rev-vdW-DF2 run on Rh4Al13 [No. 12] finished: enthalpy of formation = -0.60 eV/atom
rev-vdW-DF2 run on divanadium hydride [No. 12] (remark: not checked against measurements) finished: enthalpy of formation = -0.15 eV/atom
optB88-vdW//rev-vdW-DF2 run on tetragonal trinickel phosphide (remark: not checked against measurements) finished: enthalpy of formation (from solid Ni and black phosphorus) = -0.40 eV/atom
optB88-vdW//rev-vdW-DF2 run on cupric bromide [No. 12] (remark: not checked against measurements; has imaginary modes; open d shells are described poorly without a U) finished: enthalpy of formation (from solid Cu and Br₂ gas) = -0.57 eV/atom
optB88-vdW//rev-vdW-DF2 run on orthorhombic platinum(VI) fluoride (remark: not checked against measurements; open d shells are described poorly without a U) finished: enthalpy of formation = -1.23 eV/atom
RPBE//rev-vdW-DF2 run on Cu3P [P63cm] (remark: not checked against measurements) finished: enthalpy of formation (from solid Cu and black phosphorus) = -0.03 eV/atom
optB88-vdW//rev-vdW-DF2 run on Rh2B [No. 62] (remark: not checked against measurements) finished: enthalpy of formation = -0.18 eV/atom
r²SCAN run on trinickel aluminide [No. 221] (remark: run without spin, though r2SCAN would give the crystal moments) finished: enthalpy of formation = -0.42 eV/atom; vs lab value: formation enthalpy -162 kJ/mol (solution calorimetry)
optB88-vdW//rev-vdW-DF2 run on cubic Sc2O3 [Ia-3] (remark: not checked against measurements) finished: enthalpy of formation = -3.85 eV/atom; vs lab value: formation enthalpy -3.9774 eV/atom (298 K)
r2SCAN+rVV10//rev-vdW-DF2 run on Ta5N6 [No. 193] (remark: not checked against measurements) finished: enthalpy of formation = -1.37 eV/atom
r2SCAN+rVV10//rev-vdW-DF2 run on Pt3I8 [P41212] (remark: not checked against measurements) finished: enthalpy of formation (from solid Pt and I₂ gas) = -0.47 eV/atom
optB88-vdW//rev-vdW-DF2 run on tolbachite (cupric chloride) [No. 12] (remark: not checked against measurements; open d shells are described poorly without a U) finished: enthalpy of formation = -0.71 eV/atom; vs lab value: formation enthalpy -220.1 kJ/mol, or -0.7604 eV/atom (298 K)
r2SCAN+rVV10//rev-vdW-DF2 run on L12 NbZn3 (remark: not checked against measurements) finished: enthalpy of formation = -0.21 eV/atom
optB88-vdW//rev-vdW-DF2 run on aluminum triiodide [No. 14] (remark: not checked against measurements) finished: enthalpy of formation (from solid Al and I₂ gas) = -1.04 eV/atom
r2SCAN+rVV10//rev-vdW-DF2 run on Zr3Si [No. 86] finished: enthalpy of formation = -0.62 eV/atom; vs lab value: formation enthalpy -52 kcal/mol (single crystal, 298.15 K)
PBEsol on rescaled r2SCAN geometries run on ZrN [Fm-3m] finished: enthalpy of formation = -1.94 eV/atom; vs lab value: formation enthalpy -365.5 kJ/mol (B1)
rev-vdW-DF2 run on Co3O4 [Fd-3m] (remark: not checked against measurements; open d shells are described poorly without a U) finished: enthalpy of formation = -1.17 eV/atom; vs lab value: formation enthalpy -210 kcal/mol (spinel, 298 K)
optB88-vdW//rev-vdW-DF2 run on RhZn [No. 221] (remark: not checked against measurements) finished: enthalpy of formation = -0.38 eV/atom
RPBE//rev-vdW-DF2 run on cubic boron monophosphide (remark: not checked against measurements) finished: enthalpy of formation (from α-boron and black phosphorus) = -0.42 eV/atom
r2SCAN+rVV10//rev-vdW-DF2 run on tantalum(IV) oxide [No. 88] (remark: not checked against measurements) finished: enthalpy of formation = -2.89 eV/atom
RPBE//rev-vdW-DF2 run on Th2S3-type titanium sesquioxide (remark: not checked against measurements) finished: enthalpy of formation = -2.63 eV/atom; vs lab value: Ti2O3 (R-3c): formation enthalpy -1520 kJ/mol (298 K)
RPBE//rev-vdW-DF2 run on TaB [Cmcm] (remark: not checked against measurements) finished: enthalpy of formation = -0.81 eV/atom
optB88-vdW//rev-vdW-DF2 run on tungsten dioxydichloride [No. 26] (remark: not checked against measurements; has imaginary modes) finished: enthalpy of formation (from solid W and O₂ gas and Cl₂ gas) = -1.82 eV/atom
RPBE//rev-vdW-DF2 run on V2C [Pbcn] (remark: not checked against measurements) finished: enthalpy of formation = -0.48 eV/atom; vs lab value: V2C (phase not stated): formation enthalpy -146 kJ/mol (298 K)
RPBE//rev-vdW-DF2 run on Pd9Si2 [Pnma] (remark: counts from a falsely ferromagnetic state of an element) finished: enthalpy of formation = -0.44 eV/atom
r²SCAN run on TaC [Fm-3m] finished: enthalpy of formation = -0.72 eV/atom; vs lab value: formation enthalpy -146.5 kJ/mol (298 K)
r2SCAN+rVV10//rev-vdW-DF2 run on iridium(IV) fluoride [No. 43] (remark: not checked against measurements; open d shells are described poorly without a U) finished: enthalpy of formation = -1.59 eV/atom
rev-vdW-DF2 run on CuH [P63mc] (remark: not checked against measurements) finished: enthalpy of formation = 0.14 eV/atom; vs lab value: formation enthalpy 5.1 kcal/mol, or 0.111 eV/atom (298 K)
optB88-vdW//rev-vdW-DF2 run on Zr5Al4 [No. 193] finished: enthalpy of formation = -0.43 eV/atom; vs lab value: formation enthalpy -468 kJ/mol (Knudsen effusion)
RPBE on rescaled r2SCAN geometries run on iridium dioxide [No. 136] finished: enthalpy of formation = -0.58 eV/atom; vs lab value: formation enthalpy -0.8297 eV/atom (298 K)
rev-vdW-DF2 run on pyrite platinum diphosphide (remark: not checked against measurements) finished: enthalpy of formation (from solid Pt and black phosphorus) = -0.72 eV/atom
rev-vdW-DF2 in VASP run on β-cobalt monoaluminide finished: enthalpy of formation = -0.61 eV/atom; vs lab value: formation enthalpy -26.4 kcal/mol (298 K)